Computed values

formula	space group	case	measured	method	remark	calculated smallest valence-to-conduction band gap at the same k-point [eV]
alpha-PbO2-type GeO2	Pbcn	(100) surface, 4.3 Å film	bulk GeO2 (rutile, P42/mnm): band gap 4.68 eV	HSE06@PBE	-	3.724
ZnMgSSe(11-20) surface	No. 156	8.1 Å thick layer	-	PBE0@PBE	-	4.303
AlBiS3	No. 156	nanosheet, 2L	-	PBE+D3(BJ)	-	0.762
AlGa3N4(010) surface	No. 12	7.5 Å thick layer	AlGa3N4 (alloy, P63mc): band gap 3.95 eV (film, 106 nm, 300 K, spectroscopic ellipsometry)	HSE06 hybrid DFT	doubtful: the step to a band edge, which was taken from another method's bands, may not hold here	0.599